DFT-r2SCAN gives Rb$_2$HPO$_4$·2H$_2$O (P2$_1$/c) a mean atomic volume of 12.3 Å³/atom. Experiment gives it a volume of 12.24 Å³/atom (100 K, diffraction).
r2SCAN+rVV10 predicts that Rb$_2$CePu$_2$S$_6$ (C2/m) has a mean atomic volume of 30.6 Å³/atom.
DFT-r2SCAN gives SnWO4 (P21/c) a mean atomic volume of 14.6 Å³/atom. Experiment gives SnWO4 (Pnna) a volume of 13.65 Å³/atom (diffraction).
r2SCAN+rVV10 predicts that C$_6$H$_{10}$CuN$_8$O$_6$ (P$\bar{1}$) has a mean atomic volume of 9.0 Å³/atom.